vdW-DF2 run on PdNi2 (P-3m1), (10-10) surface, 6.7 Å film finished: density of states N(E) averaged over approximately EF ± 0.2 eV = 1.746 states/eV per atom, spin polarization near the Fermi level = -66.88 %, largest local spin magnetic moment μ_spin = 0.758 μ_B
PBEsol+DMFT run on Ti₄AlN₃ (#194), boron substituting for nitrogen (B_N) (site 2 of 2), 16.7% B finished: max. long-lived d moment (PM state) = 0.105 μ_B, largest instantaneous d-shell magnetic moment = 1.553 μ_B
DFT-r2SCAN run on ordered Zr₀.₅Ti₀.₅Zn₂ (#216), neutral missing zinc atom (V_Zn), 24-atom cell (remark: doubtful) finished: total spin magnetic moment of the cell = 10.05 μ_B
PET-MAD-S 1.6 (machine-learned potential) run on K2Li2HfSe4 (C2/m) finished: atomic volume = 24 Å³/atom
DFT-HSE06 run on In₂Al₃P₂As₃ (#5), (100) facet, 9.1 Å film finished: ionization potential (IP) = 4.9 eV
DFT-HSE06 run on alpha-vanadium pentoxide (#59), phosphorus substituting for oxygen (P_O) (2-fold site), 5% P (remark: doubtful) finished: calculated largest spacing between adjacent energy levels near the Fermi level = 0.544 eV, calculated energy separation between the highest filled and lowest empty states = 0.544 eV; vs measured: undoped V2O5 (orthorhombic alpha-V2O5, Pmmn): optical gap = 2.47 eV (powder, UV-Vis absorption)
DFT-r2SCAN run on InCuHfSe3 (Cmcm), neutral In-on-Cu antisite, 36-atom cell, from the pure elements (remark: doubtful) finished: ΔEf = 2.1 eV
DFT-HSE06 run on Ba₄PI₅ (#12) finished: a-axis length = 21.47 Å, b = 4.926 Å, cell length c = 9.639 Å, crystal density = 4.114 g/cm3, mean nearest-neighbour distance = 3.365 Å, cell angle beta (conventional cell) = 105.8 °